Simulation summary

compound  symmetry  case  theory  remark  result  observed
NaLiS2  P3m1, trigonal  ε_biax = +1.5% in the (0001) plane, all other strains zero  GW (G0W0 from PBE)  -  calculated smallest direct gap 2.839 eV  -
ScGaAl2N4  P-42m, tetragonal  (001) biaxial strain, ε = -1.6%  DFT (PBEsol)  -  volume 11 Å³/atom  -
aluminum tantalate  Cmmm, orthorhombic  applied [100]–[001] shear of +5.4%  WC  -  calculated smallest direct gap 1.760 eV  -
In2GaPAs2  P3m1  -  HSE06+D3(BJ)  -  calculated band gap 0.3 eV  -
KYHf2O6  P4/mmm  -  DFT (r2SCAN)  -  electron effective mass 0.53 m_e  -
Zn2SSe  P3m1, trigonal  uniaxially strained by +0.75% along [11-20]  DFT (PBE)  without LO-TO splitting  highest zone-center phonon 284 cm-1  -
naquite (iron monosilicide)  -  -  DFT (PBEsol)  doubtful: the gap is so narrow that the bands may be crossed or inverted  calculated smallest direct gap 0.158 eV  smallest direct gap 0.07 eV (cubic FeSi (B20), single crystal, 7 K, spectroscopic ellipsometry)
GeSi11  Cm, monoclinic  (001) biaxial strain, ε = +1.2%  DFT (PBE)  -  longest distance from Ge to its first shell of neighbours 2.444 Å; strain normal to the (001) plane -0.707 %  -
Ba2ZrHfO6  P4/mmm, tetragonal  -  WC  -  volume 15 Å³/atom  -
KNbNCl  P-6m2, hexagonal  -  MACE-MPA-0 (machine-learned potential)  -  lowest optical phonon at the zone centre (negative if imaginary) -129.5 cm⁻¹  -
In4GaBi5  I-4m2  on the lattice of In4GaSb5  DFT (PBE)  -  mean distance to the nearest neighbour 2.827 Å; mean distance from the Bi site to its 4 nearest neighbours 2.840 Å  -
eta2-AlCu  C2/m, monoclinic  (001) biaxial strain, ε = +1%  EAM (force field)  -  volume 14 Å³/atom  unstrained AlCu (C2/m): volume 14.03 Å³/atom (diffraction)
Ag3Al  Fm-3m  -  DFT (r2SCAN)  -  bulk modulus 109 GPa  -
beryllium  P6_3/mmc, hexagonal  -  DFT (PBEsol)  -  lattice constant a 2.255 Å; lattice constant c 3.567 Å; density 1.905 g/cm³; mean distance to the nearest neighbour 2.208 Å  a = 2.286, c = 3.583 Å (hcp, 291 K), density 1.848 g/cm³ (hex)
Ga2SbAs  P3m1  +1% biaxial strain in the (0001) plane  DFT (PBE)  -  volume 27 Å³/atom  -
defect chalcopyrite cadmium thioaluminate  I-4, tetragonal  P = 2 GPa  DFT (PBEsol)  -  lattice constant a 5.438 Å; lattice constant c 10.01 Å; density 3.305 g/cm³; mean distance to the nearest neighbour 2.286 Å; shortest distance from S to its first shell of neighbours 2.250 Å; longest distance from S to its first shell of neighbours 2.501 Å  CdAl2S4 (I-4) at ambient pressure: a = 5.54, c = 10.076 Å (295 K, synchrotron powder XRD); CdAl2S4 (tetragonal, I-4) at ambient pressure: density 3.062 g/cm³ (calculated from X-ray lattice parameters)
In2Ga4Se3S3  -  2D sheet  r2SCAN+D3(BJ)  doubtful  electron affinity 3.8 eV  -
ruthenium  Fm-3m, cubic  -  DFT (PBE)  -  density of states within about 0.4 eV of the Fermi level 1.118 states/eV per atom; highest zone-centre vibration of the computed cell 141.2 cm⁻¹  -
cubic barium stannate  -  (111) biaxial strain, ε = -1.5%  DFT (PBE)  -  volume 14 Å³/atom  unstrained BaSnO3 (Pm-3m): volume 13.87 Å³/atom (diffraction)
RuCo11  Pmm2, orthorhombic  ε_biax = -3% in the (001) plane, all other strains zero  DFT (PBE)  -  magnetic moment 1.3 μB/atom  -
InGaAl2Se6  P-3m1, trigonal  -  DFT (PBE)  -  density of states within about 0.2 eV of the Fermi level 0.351 states/eV per atom  -
Sn4AsF4Cl  Cm  +1% biaxial strain in the (010) plane  rev-vdW-DF2  -  lattice constant a 9.622 Å; lattice constant b 7.653 Å; lattice constant c 5.861 Å; density 5.104 g/cm³; mean distance to the nearest neighbour 2.334 Å; shortest distance from Sn to its first shell of neighbours 2.135 Å  -
Ga4Br7  R-3m, rhombohedral  (0001) biaxial strain, ε = +0.75%  DFT (r2SCAN)  -  calculated band gap 2.4 eV  -
TiPtSe2Te2  P-3m1, trigonal  P = 1 GPa  rev-vdW-DF2  -  lattice constant a 3.806 Å; lattice constant c 11.23 Å; density 7.734 g/cm³; mean distance to the nearest neighbour 2.643 Å; shortest distance from Te to its first shell of neighbours 2.664 Å; longest distance from Te to its first shell of neighbours 2.664 Å  -
Mn3IrN  P-4m2, tetragonal  -  DFT (PBE)  -  magnetic moment 0.0 μB/atom  -
La2ScAlO6  I4/m, tetragonal  uniaxially strained by -2% along [100]  DFT (PBEsol)  -  lattice constant c 7.891 Å; density 6.308 g/cm³; mean distance to the nearest neighbour 2.025 Å; shortest distance from O to its first shell of neighbours 1.892 Å; longest distance from O to its first shell of neighbours 2.061 Å; mean transverse strain 0.520 %  -
Ti2HgN2  P4mm, tetragonal  -  DFT (PBE)  -  density of states within about 0.2 eV of the Fermi level 0.515 states/eV per atom  -
cubic strontium titanate  Pm-3m, cubic  ε_biax = +2% in the (111) plane, all other strains zero  RPBE  -  calculated smallest direct gap 2.009 eV  unstrained SrTiO3 (cubic perovskite, Pm-3m): smallest direct gap 3.75 eV
TaZrW2  P2/m, monoclinic  -  SevenNet-0 (machine-learned potential)  -  volume 18 Å³/atom  -
TiO2  P3221  -  DFT (PBEsol)  -  lowest optical phonon at the zone centre (negative if imaginary) 20.82 cm⁻¹; mean electronic relative permittivity 3.664  TiO2 (rutile, P42/mnm): electronic permittivity 7.33 (low temperature)
GaBP2  R3m  -0.8% biaxial strain in the (0001) plane  DFT (PBE)  -  hole mass (harmonic mean over directions) 0.264 m_e; energy relative to the unstrained cell 1.551 meV/atom; mean in-plane stress, positive in tension -1.909 GPa  -
GeSi4C5  I-4, tetragonal  -  DFT (PBEsol)  -  volume 11 Å³/atom  -